Calculated properties

We ran r2SCAN on InCl [Cmcm] and found that its average volume per atom is 29.4 Å³ per atom. In experiments on InCl (P213), the volume is 29.56 Å³/atom (diffraction).

When Pt3Ni3Ge2Si [Pm] is calculated with RPBE, the density of states within about 0.4 eV of the Fermi energy is 0.309 states/eV per atom.

We ran PBE on Ga on the Sn site in SnGeSe4 [I-4] (doped at 1 in 5, biaxially strained by +1.5% in the (001) plane) and found that its total spin magnetic moment of the cell is 0.919 μB and its highest spin magnetic moment among all atomic sites is 0.052 μB.

We ran HSE06@PBE on the (010) surface of Ga2AlPAs2 [Cm] (4.0 Å film) and found that its IP is 5.94 eV.

When the (001) TiGeSi surface [C2/c] (film thickness 6.5 Å) is calculated with PBE (remark: doubtful: it includes the strain energy of another functional's geometry), the surface energy per unit area is 1.65 J/m2.

When Rb2AgInBrCl5 [I4mm] is calculated with revPBE+D3(BJ), the average volume per atom is 29.4 Å³ per atom.

We ran vdW-DF on the (100) TaWN2 surface [Imm2] (film thickness 4.4 Å) (remark: doubtful: it includes the strain energy of another functional's geometry) and found that its surface energy per unit area is 2.59 J/m2.

We ran PBEsol on Cd on the In site (next to 2 As and 2 Sb) in In4AsSb3 [Amm2] (12.5% Cd doping) and found that its calculated HOMO-LUMO gap is 0.000 eV.

We ran WC on H2InCrO4 [Pm] and found that its calculated maximum gap around the Fermi energy is 1.293 eV and its calculated HOMO-LUMO gap is 1.293 eV.

When Ni3GeSi2 [Pmmn] is calculated with PBE, the average volume per atom is 12.3 Å³ per atom.

When a neutral single vacancy in fcc Pt (27 atoms per supercell) is calculated with r2SCAN, the density of states within about 0.4 eV of the Fermi energy is 1.382 states/eV per atom.

We ran LDA on the (010) PdPt2Co3O6 surface [C2/m] (film thickness 8.4 Å) and found that its calculated band gap is 0.00 eV.

When the (100) VMnC surface [I-4m2] (film thickness 7.9 Å) is calculated with PBEsol (remark: doubtful), the density of states within about 0.2 eV of the Fermi energy is 1.044 states/eV per atom.

When a neutral Sn-on-Se antisite (next to 3 Bi and 3 Sb) in SnBiSbSe4 [R3m] (28 atoms per supercell) is calculated with rev-vdW-DF2, the calculated HOMO-LUMO gap is 0.000 eV.

When PtNiGeSi [P21/m] is calculated with optB88-vdW, the density of states within about 0.2 eV of the Fermi energy is 0.363 states/eV per atom.

When Ga on the Si site in LaPt3Si [Pmm2] (substituted fraction x = 1/6) is calculated with r2SCAN, the unit-cell edge length a is 4.142 Å, the unit cell dimension b is 4.151 Å, the c lattice constant is 5.484 Å, the ⟨d_NN⟩ (dopant site, 5-fold coordination) is 2.465 Å and the volume change per atom is 0.612 %.